Calculated properties

Calculations on hexagonal BaCaOSe in No. 186 with BEEF-vdW yield a lowest zone-center optical phonon frequency (negative if imaginary) of 46.46 cm⁻¹.

Calculations on rhombohedral KRhF6 in No. 148 (pressure: 10 GPa) with DFT (r2SCAN) yield a density of electronic states g(E) within roughly 0.2 eV on either side of the Fermi level of 0.462 states/eV per atom, a degree of spin polarisation around EF of -100 % and a largest on-site spin moment of 1.077 μ_B.

Calculations on cubic IrSn2 in No. 225 with MACE-MPA-0 (machine-learned potential) yield an atomic volume of 21.8 Å3/atom. As measured, it has a volume of 21.22 Å³/atom (diffraction).

Calculations on cubic TiFeNiAl in No. 216 with PET-OMat-S (machine-learned potential) yield a ΔEf of -0.52 eV atom⁻¹.

With DFT (PBEsol), we obtain for NaSr2AgCl6 in R3 a lowest zone-center optical phonon frequency (negative if imaginary) of 50.75 cm⁻¹, a relative permittivity εr (electronic contribution, averaged over directions) of 2.968, a long-wavelength refractive index n∞ averaged over polarisation directions of 1.723 and a linear birefringence (e-ray index minus o-ray index) of -0.010.

Calculations on tetragonal Hf2MnRh in No. 123 with DFT (PBEsol) yield a density of electronic states g(E) within roughly 0.2 eV on either side of the Fermi level of 0.302 states/eV per atom, a mean Fermi velocity ⟨vF⟩ of 3.867 10⁵ m/s, an arithmetic mean of the Voigt and Reuss shear moduli of 79.92 GPa, an E_VRH of 210.5 GPa, a c11 of 326.8 GPa and a c12 of 121.3 GPa.

Calculations on GaN (gallium nitride) (biaxially strained by +3% in the (10-10) plane) with DFT (PBEsol) yield a lowest zone-center optical phonon frequency (negative if imaginary) of 135.4 cm⁻¹, a relative permittivity εr (electronic contribution, averaged over directions) of 6.226 and a long-wavelength refractive index n∞ averaged over polarisation directions of 2.495. As measured, unstrained GaN (wurtzite, P63mc) has an electronic permittivity of 5.47 (300 K) and a refractive index of 2.35 (at 1000 nm).

Calculations on tetragonal K3O4F in No. 139 with DFT (PBEsol) yield a density of electronic states g(E) within roughly 0.2 eV on either side of the Fermi level of 1.215 states/eV per atom, an arithmetic mean of the Voigt and Reuss shear moduli of 11.95 GPa, an E_VRH of 31.31 GPa, a c11 of 46.71 GPa, a c12 of 29.22 GPa and a c13 of 10.75 GPa.

With LDA+SOC, we obtain for tetragonal BaSrCl4 in No. 123 ((1,1) superlattice) an electron effective mass of 0.45 m0.

With hybrid DFT (HSE06), we obtain for tetragonal BaPdInZn2 in No. 107 a ΔEf of -0.44 eV atom⁻¹.

Calculations on rhombohedral ZrTi3S8 in No. 166 with hybrid DFT (HSE06) yield an electron effective mass of 0.29 m0.

Calculations on hexagonal NbPdAl in No. 194 with hybrid DFT (HSE06) yield an atomic volume of 15.7 Å3/atom.

With HSE12s, we obtain for orthorhombic SrMg3Ga in No. 63 a density of electronic states g(E) within roughly 0.4 eV on either side of the Fermi level of 0.483 states/eV per atom.

Calculations on ZnSe (zinc selenide) (+1.5% [001] uniaxial strain) with DFT (r2SCAN) yield an ε(0) of 9.5. In the lab, unstrained ZnSe (F-43m) shows a static permittivity of 9.2 (300 K).

Calculations on cubic Rb4ClBr3 in No. 221 (-2.4% [110] uniaxial strain) with PBEsol+D3(BJ) yield an atomic volume of 36.7 Å3/atom.

Calculations on CaAl2Te4 in Cccm with DFT (PBEsol) yield a lowest zone-center optical phonon frequency (negative if imaginary) of 33.92 cm⁻¹, an isotropic average of the lattice thermal conductivity tensor at 300 K of 1.371 W/m·K and a mean phonon thermal conductivity κph at 300 K, excluding phonon-isotope scattering of 1.382 W/m·K.

Calculations on monoclinic Al3GaN3P in No. 8 with DFT (PBEsol) yield a largest normal-mode wavenumber at the simulation cell's Brillouin-zone center of 653.6 cm⁻¹ and an enthalpy of mixing ΔH_mix from the Cm end members Ga4N3P and Al4N3P of 4.351 meV/atom.

Calculations on tetragonal HfCo2Ag in No. 123 (in the HfCo2Cu lattice) with BEEF-vdW (remark: without LO-TO splitting) yield a maximum zone-center phonon frequency (no LO-TO splitting) of 271 cm⁻¹.

Calculations on monoclinic VCl2 (vanadium(II) chloride) in No. 12 (strained +4.5% in shear between [010] and [001]) with HISS yield a net spin moment of 0.00 μ_B/atom.

With DFT (r2SCAN), we obtain for monoclinic Na4AgF4Br in No. 8 a largest normal-mode wavenumber at the simulation cell's Brillouin-zone center of 348.8 cm⁻¹.

With BEEF-vdW, we obtain for monoclinic PdTe5 in No. 10 (strained +1.8% in shear between [100] and [010]) a density of electronic states g(E) within roughly 0.2 eV on either side of the Fermi level of 0.445 states/eV per atom, an energy relative to the unstrained structure of 0.532 meV/atom and a shear stress component of 0.319 GPa.

Calculations on Mg3Ir2Cu in Cmmm with DFT (r2SCAN) yield an a-axis length of 4.300 Å, a cell length b of 12.94 Å, a c-axis lattice parameter of 3.186 Å, a theoretical density of 9.761 g/cc and a mean nearest-neighbor separation of 2.649 Å.

Calculations on BaZn2AgGe in I4mm with PET-MAD-S 1.6 (machine-learned potential) (remark: without LO-TO splitting) yield a maximum zone-center phonon frequency (no LO-TO splitting) of 171 cm⁻¹.

Calculations on LiGaSSe in I212121 with r2SCAN+SOC yield a ΔEf of -1.13 eV atom⁻¹.

Calculations on monoclinic Nb4VCrC2N4 in No. 8 (biaxially strained by -1.5% in the (100) plane) with PET-OMAD-S (machine-learned potential) yield a lowest zone-center optical phonon frequency (negative if imaginary) of 175.0 cm⁻¹.

With DFT (PBEsol), we obtain for monoclinic Mn2FeCoAs8 in No. 12 an incompressibility of 141 GPa.

Calculations on L12 ZnPt3 in Pm-3m (on the lattice of CoPt3) with DFT (PBEsol) (remark: doubtful) yield a density of electronic states g(E) within roughly 0.2 eV on either side of the Fermi level of 0.837 states/eV per atom and a mean Fermi velocity ⟨vF⟩ of 4.322 10⁵ m/s.

Calculations on rhombohedral Pb4SnSTe4 in No. 166 (biaxially strained by -1% in the (10-10) plane) with hybrid DFT (HSE06) yield a computed band gap of 0.72 eV.

Calculations on tetragonal La2YGe in No. 123 with DFT-LDA yield a computed band gap of 0.00 eV.

With DFT (r2SCAN), we obtain for orthorhombic Ca2SnTe3 in No. 71 (+1% [010] uniaxial strain) an atomic volume of 33.0 Å3/atom.

With MACE-MPA-0 (machine-learned potential), we obtain for tetragonal La2CoGaSb in No. 123 a ΔEf of -0.67 eV atom⁻¹.

With hybrid DFT (HSE06), we obtain for SrLa2Se2F4 in I4/mmm an atomic volume of 19.1 Å3/atom.